Simulation summary

Bi$_{2}$PtK$_{2}$ (space group Cmcm, no. 63) / HSE06 / calculated electronic band gap: 0.39 eV
Pb$_{2}$Rh$_{3}$Li (space group P6/mmm, no. 191) / r2SCAN / calculated electronic band gap: 0.00 eV
La$_{3}$BN$_{4}$ (space group Cmc2$_{1}$, no. 36) / r²SCANh / calculated electronic band gap: 1.18 eV
scheelite-type W$_{2}$BiNaO$_{8}$ (space group I$\bar{4}$, no. 82) / HSE06 / calculated electronic band gap: 4.15 eV; vs measured: W2BiNaO8 (alloy, I41/a): band gap = 3.47 eV (optical absorption)
BC4N (space group P3m1) / r²SCANh / calculated electronic band gap: 4.03 eV
hexagonal LaBr$_{3}$ / HSE06 / calculated electronic band gap: 4.64 eV; vs measured: band gap = 5.9 eV
Ag$_{3}$SbS$_{3}$ (space group R3, no. 146) / HSE06 / calculated electronic band gap: 2.00 eV; vs measured: Ag3SbS3 (R3c): band gap = 1.91 eV (single crystal, 300 K, optical absorption edge)
NbIn$_{3}$Te$_{4}$ (space group I$\bar{4}$3m, no. 217) / HSE06 / calculated electronic band gap: 1.50 eV
AlN$_{9}$ (space group R32, no. 155) / DD-RSH-CAM / calculated electronic band gap: 5.37 eV
Mo$_{3}$VTlS$_{8}$ (space group P6$_{3}$/mmc, no. 194) / HSE06 / calculated electronic band gap: 1.51 eV
MgCsI$_{3}$ (space group Pm$\bar{3}$m, no. 221) / HSE06 / calculated electronic band gap: 2.14 eV; vs measured: MgCsI3 (CsNiCl3 type, P63/mmc): band gap = 4.8 eV (approximate value)
LiAuI3Br (space group Pc) / HSE06 / calculated electronic band gap: 1.23 eV